DFT results

Formula, Space group, Case, Functional, Remark, Volume [Å³/atom], expt.
SrCaY4O8, F-43m, -, HSE, -, 16.2, -
Ca2CdZnSe4, Fmm2, -, SevenNet-0 (machine-learned potential), -, 31.0, -
ordered SnSe0.75Te0.25, Cmmm, -2.4% biaxial strain in the (010) plane, GGA-PBEsol, -, 26.2, -
Ta2WMoN4, P3m1, at 8 GPa, r²SCAN, -, 10.2, -
BeSiAs2, Amm2, -, PET-OMat-S (machine-learned potential), -, 19.4, -
Rb2ZnSnTe4, I-42m, -, SevenNet-l3i5 (machine-learned potential), -, 37.2, -
C2H8MgN2O4Te2, P21/c, at 8 GPa, r2SCAN+D3(BJ), -, 10.5, -
CaLaCd, I4mm, -, GGA-PBEsol, -, 31.3, -
CrIrTe, Cmcm, at 2 GPa, r2SCAN+D3(BJ), -, 19.2, -
gallium bismuthide (GaBi), I4/m, -, GGA-PBEsol, -, 25.3, -
Be2Sn2P3As, C2, -, r²SCAN, -, 20.4, -
rutile tin dioxide, P42/mnm, -0.75% biaxial strain in the (100) plane, HSE, -, 12.0, unstrained SnO2 (P42/mnm): volume = 11.91 Å³/atom (diffraction)
CN6O, Pnma, +2.25% biaxial strain in the (001) plane, r2SCAN+D3(BJ), "doubtful: the pseudopotential, basis or grid may have caused an error", 13.2, "unstrained CN6O (Pnma): volume = 13.58 Å³/atom (150 K, diffraction)"
ZrTaSe2Te2, P-3m1, at 1 GPa, r2SCAN+D3(BJ), -, 25.4, -
Nb4GaS8, F-43m, -, MACE-MPA-0 (machine-learned potential), -, 19.9, "volume = 19.15 Å³/atom (50 K, diffraction)"
RbCdSbCl6, P312, +1.2% biaxial strain in the (0001) plane, MACE-MPA-0 (machine-learned potential), -, 35.1, -
ZrTaNb, P3m1, -2.4% biaxial strain in the (0001) plane, SevenNet-0 (machine-learned potential), -, 19.3, -
Mn2Rh3Sb, P-3m1, +1.5% biaxial strain in the (0001) plane, r²SCAN, -, 15.3, -
In2PAs, P-4m2, -, GGA-PBEsol, -, 26.8, -
C12H14Cl4N4O2Pt, P-1, at 1.5 GPa, r2SCAN+D3(BJ), -, 10.1, "C12H14Cl4N4O2Pt (P-1) at ambient pressure: volume = 11.25 Å³/atom (173 K, diffraction)"
Co2Pt2Cu3, C2/m, +0.75% biaxial strain in the (001) plane, EAM (force field), -, 12.2, -
Mn2CoPd9, P4/mmm, -, PET-OMat-S (machine-learned potential), -, 14.9, -
ordered CdSe0.8Te0.2, Immm, -, PET-OMat-S (machine-learned potential), -, 24.8, -
Ni2GeO4, Fd-3m, at 7.5 GPa, MACE-MPA-0 (machine-learned potential), -, 10.0, -